Simulation summary

CoNiAlAs in Pmc21, (010) facet, 11.4 Å slab
functional: DFT-LDA
work function: 4.75 eV

rock-salt TiN in Fm-3m, (001) surface, 8.4 Å film
functional: RPBE
work function: 2.53 eV
experiment: TiN (Fm-3m): work function = 3.74 eV

Pt2GeSi, (100)-oriented film, t_film ≈ 7 Å, surface ∥ parent {110}_tet, Sn replacing the outermost Ge
functional: DFT (PBE)
work function: 4.31 eV

VSSe in P3m1, freestanding sheet, 2-layer stack
functional: RPBE
work function: 4.79 eV

FeVSi2 in P21, (100) facet, 4.6 Å slab
functional: DFT (PBEsol)
remark: doubtful
work function: 4.63 eV

Ag2Ni3Sn2 in Cm, (010) facet, 10.0 Å slab
functional: DFT (PBEsol)
work function: 4.56 eV

Sb2STe2 in R3m, freestanding sheet, 3-layer stack
functional: PBE+D3
remark: doubtful
work function: 3.91 eV
experiment: Sb2STe2 (R-3m): work function = 5 eV (single crystal, (0001) face, two-photon photoemission)

WMo in Cmmm, (100) facet, 9.4 Å slab
functional: DFT (PBE)
work function: 4.05 eV

Nb2AsP in Imm2, (010) facet, 6.8 Å slab
functional: r2SCAN meta-GGA
work function: 4.71 eV

MgIn5 in P-62m, (10-10) facet, 5.0 Å slab
functional: r2SCAN meta-GGA
work function: 4.13 eV

MoSiC2 in P3m1, (11-20) facet, 9.3 Å slab
functional: DFT (PBEsol)
work function: 4.60 eV

NiGe, (001)-oriented film, thickness t ≈ 12 Å
functional: DFT-LDA
work function: 4.65 eV

OsPtO4 in Cmmm, (010) facet, 12.9 Å slab
functional: RPBE
work function: 6.04 eV

WMoSi4, (100)-oriented film, t_film ≈ 8 Å, surface ∥ parent {001}_tet, As replacing the outermost Si
functional: PW91
work function: 4.67 eV

NiAs-type SnCu, (10-10) facet, 7.1 Å slab
functional: DFT (PBEsol)
work function: 4.27 eV

KMnS2 in C2/c, (001) facet, 9.7 Å slab
functional: RPBE+U
remark: doubtful
work function: 4.67 eV

Bi4S3Te3, substitutional P impurity at the S site (P_S) (3-fold site) in a sheet, site fraction 1/6
functional: DFT-LDA
remark: doubtful
work function: 5.91 eV

C in R-3m, sheet, 2 layers
functional: r2SCAN+rVV10
work function: 4.34 eV
experiment: C (graphene, P63/mmc): work function = 4.39 eV (monolayer, threshold X-PEEM)

Fe3Co in Pmma, (100) facet, 5.9 Å slab
functional: DFT-LDA
work function: 4.92 eV

GdYGe2 in Amm2, (010) surface, 4.3 Å film
functional: DFT-LDA
work function: 3.82 eV

Au3Mg2 in P-3m1, (0001) facet, 5.6 Å slab
functional: DFT (PBEsol)
work function: 3.86 eV

MoN in P63/mmc, (11-20) surface, 7.1 Å film
functional: vdW-DF-cx
work function: 4.10 eV
experiment: MoN (phase not stated): work function = 5.33 eV (capacitor top electrode material)

Ti2NCl in P-3m1, (10-10) facet, 7.9 Å slab
functional: DFT (PBEsol)
work function: 4.64 eV

tetragonal WSi2 in I4/mmm, (100) facet, 4.8 Å slab
functional: DFT (PBE)
work function: 4.99 eV
experiment: WSi2 (I4/mmm): work function = 4.7 eV (300 K)